DFT results

Calculations on the (11$\bar{2}$0) face of InAl$_{2}$P$_{3}$ (P3m1, No. 156) (7.9 Å film) with DFT-PBE (remark: doubtful: it includes the strain energy of another functional's geometry) yield a surface energy per unit area of 0.72 J/m². Calculations on an Al-for-Si substitution (site 4 of 5) in TaSi$_{5}$C$_{6}$ (P3m1, No. 156) (1 in 20) with GFN1-xTB (tight binding) yield a DOS within ~0.4 eV of E$_{F}$ of 0.242 states/eV per atom. When NiO (Fm-3m) is measured, the volume is 9.12 Å³/atom (diffraction). Calculations on rock-salt NiO with DFT-PBEsol (remark: doubtful) yield a mean atomic volume of 8.6 Å³/atom. Calculations on In$_{3}$AsSbP (Cmc2$_{1}$, No. 36) with DFT-PBE (remark: doubtful: the cell and its end members may not have kept one structure) yield a mixing energy relative to In$_{3}$AsSb$_{2}$ and In$_{3}$AsP$_{2}$ in the Cmc21 structure of 16.71 meV/atom. With DFT (LDA), we obtain for an atomically thin sheet of Nb$_{2}$W$_{2}$MoS$_{10}$ (Cm, No. 8) (2 layers) an electron work function of 6.20 eV. Calculations on a neutral C vacancy (next to 5 Hf and 1 Ta) in Hf$_{4}$TaC$_{5}$ (I4/m, No. 87) (30-atom cell, from the pure elements) with DFT (r2SCAN) yield an E$_{form}$ of 1.61 eV. Calculations on the (110) surface of Fe3Si (Fm-3m) (3.9 Å film) with DFT-PBEsol yield a mean nearest-neighbor separation of 2.384 Å, a vertical distance between the film's topmost and bottommost nuclei of 2.225 Å and a minimum interatomic distance of 2.381 Å. Calculations on an atomically thin sheet of GeS$_{2}$ (P4$_{2}$/nmc, No. 137) (1 layer) with HSE06@PBE yield a CBM depth below vacuum of 3.77 eV. With r2SCAN+D3(BJ), we obtain for LiAlO2 (P41212) a calculated maximum bandgap in the neighbourhood of the Fermi energy of 5.429 eV and a calculated gap between the highest occupied and lowest unoccupied levels of 5.429 eV. In experiments on AlAu2 (γ), the formation enthalpy is -104.7 kJ/mol. With PET-OMAD-S (machine-learned potential), we obtain for MoSi2-type AlAu$_{2}$ an E$_{f}$ of -0.35 eV atom⁻¹. Calculations on a Sb-for-Te substitution (site 4 of 5) in Zn$_{6}$SeTe$_{5}$ (P3m1, No. 156) (6.67% Sb) with DFT-PBE (remark: doubtful) yield a total magnetic moment per cell of 0.415 Bohr magnetons and a maximum spin magnetic moment on a single atom of 0.059 Bohr magnetons. With SevenNet-l3i5 (machine-learned potential), we obtain for MgZr2O5 (Cmcm) a mean atomic volume of 14.0 Å³/atom. With PET-OMat-S (machine-learned potential), we obtain for Y$_{4}$AsPS$_{3}$ (P$\bar{6}$m2, No. 187) a mean atomic volume of 25.2 Å³/atom. Calculations on the (100) face of FeB-type TiSi (Pnma, No. 62) (6.5 Å film) with DFT-PBE (remark: doubtful) yield a DOS within ~0.2 eV of E$_{F}$ of 0.567 states/eV per atom. Calculations on the (100) surface of Al5P4As (Imm2) (5.8 Å film) with PBE+D3(BJ) yield a calculated smallest valence-to-conduction band gap at the same k-point of 0.569 eV. With PBE+D3(BJ), we obtain for a 2D slab of Sb2SSeTe (Pm, monoclinic) (2 ML) an average electron effective mass of 0.13 m_e.